DFT results

Ti₂WO₆ (P4₂/mnm) | r2SCAN | ΔE_f: -2.86 eV per atom
La5Cr3Tc3O18 (Cm) | r2SCAN | ΔE_f: -2.82 eV per atom
RbMo₂Br₄Cl₃ (C2) | r²SCAN+rVV10 | ΔE_f: -1.22 eV per atom
Mn₃Cu₃GeAs₂ (P6̄2m) | PBE | ΔE_f: -0.01 eV per atom
CaInAlP2 (P63mc) | r2SCAN | ΔE_f: -0.83 eV per atom
Ca₂Hf₅O₁₂ (P1̄) | r2SCAN | ΔE_f: -3.69 eV per atom
WReNi₂ (Pmmn) | r2SCAN | ΔE_f: 0.00 eV per atom
Ag₂CO₃ (disilver carbonate) (P1) | r²SCAN+D4 | ΔE_f: -0.84 eV per atom [measured: Ag2CO3 (P21/m): formation enthalpy = -505.8 kJ/mol (powder, 298 K, standard thermochemical value)]
Al₂PbAs₂S (P6₃mc) | r2SCAN | ΔE_f: -0.61 eV per atom
RbAuSe (Pmma) | r2SCAN | ΔE_f: -0.84 eV per atom
Cs2TiTe3O12 (R-3m) | r2SCAN | ΔE_f: -1.72 eV per atom
SrS₂O₇ (strontium pyrosulfate) (Pmn2₁) | r²SCAN+rVV10 | ΔE_f: -1.92 eV per atom
Cs₂RbCaCl₅ (P4/mmm) | r²SCAN+rVV10 | ΔE_f: -2.49 eV per atom
Gd₂NiPd₃Sn₂ (Pn3̄m) | r2SCAN | ΔE_f: -0.70 eV per atom
ZrB (R-3m) | PBE | ΔE_f: -0.73 eV per atom
AgFeOF₂ (Ima2) | r²SCAN+U | ΔE_f: -1.73 eV per atom
Pt₃CuB (P6̄2m) | r2SCAN | ΔE_f: -0.20 eV per atom
MnPt(CN)₂ (I4̄m2) | r2SCAN | ΔE_f: 0.09 eV per atom
Na₂LiPO₄ (Pc) | r2SCAN | ΔE_f: -2.44 eV per atom
BaBe2SiAs (I4mm) | PBE | ΔE_f: -0.29 eV per atom
EuMgSi (Pnma) | r2SCAN | ΔE_f: -0.51 eV per atom
La₂O₃Te (Cmm2) | r²SCAN+rVV10 | ΔE_f: -3.03 eV per atom
Cs₄AgCl₅ (C2) | r²SCAN+rVV10 | ΔE_f: -2.00 eV per atom
LiNiF₄ (Cmm2) | r²SCAN+U | ΔE_f: -2.31 eV per atom
TlAgF6 (P-1) | r2SCAN | ΔE_f: -1.55 eV per atom
AgScO2 (P63/mmc) | PBE | ΔE_f: -2.27 eV per atom
KMn₂PS (Cmcm) | r²SCAN+rVV10 | ΔE_f: -0.96 eV per atom
LuMgAg (P6̄2m) | r2SCAN | ΔE_f: -0.24 eV per atom
chalcopyrite GaAs₀.₅P₀.₅ | r²SCANh | ΔE_f: -0.51 eV per atom
CrPS (P2₁3) | PBE | ΔE_f: -0.44 eV per atom
CaSnN₂ (I4̄2d), without spin polarization | r2SCAN | ΔE_f: -0.56 eV per atom
Tl₄TbTe₅ (P3m1) | r²SCAN+rVV10 | ΔE_f: -0.56 eV per atom